First-principles data

Crystal, Symmetry, Case, Theory, Remark, Bulk elastic modulus [GPa], experimental value
SnPtS2Se2, "Pm, #6", -, MACE-MPA-0+D3(BJ) (machine-learned potential), doubtful: it relaxed to a cell whose proportions differ from the given one's by over 8%, 45, -
V2TaIr9, "P4/mmm, #123", -, SevenNet-0 (machine-learned potential), -, 303, -
InGa3AsSb3, Amm2, -, DFT-PBEsol, -, 52, -
ordered GaTe0.5Se0.5, "P3m1, #156", -, PET-OMat-S+D3(BJ) (machine-learned potential), -, 28, -
ZrSi3C4, "Amm2, #38", -, MACE-MPA-0 (machine-learned potential), -, 189, -
Ca2BO3F, "R-3c, #167", -, DFT-HSE06, -, 56, -
SmHO2, P21/m, -, DFT-PBEsol, -, 99, -
Ca3PtPd8, "R-3m, #166", -, DFT-PBEsol, -, 129, -
BaP2HfO6, "R-3, #148", -, DFT-PBEsol, -, 68, -
Cs2MgSnSe4, "I-42m, #121", -, DFT-PBEsol, -, 21, -
SrBiFeSnO6, "R3, #146", fixed SrBiFeTiO6 cell, PET-OMat-S (machine-learned potential), -, 156, -
SrAg3, "Pmmn, #59", -, DFT-PBEsol, -, 41, -
zirconium orthogermanate, "Cmmm, #65", -, SevenNet-0 (machine-learned potential), -, 196, ZrGeO4 (I41/a): bulk modulus = 238 GPa (high-pressure angle-dispersive powder X-ray diffraction)
VRe7, "P4/mmm, #123", fixed VW7 cell, DFT-HSE06, -, 274, -
CoWAs2, "P6_3/mmc, #194", -, DFT-PBEsol, -, 202, -
MoPt7, "P-6m2, #187", -, DFT-HSE06, -, 284, -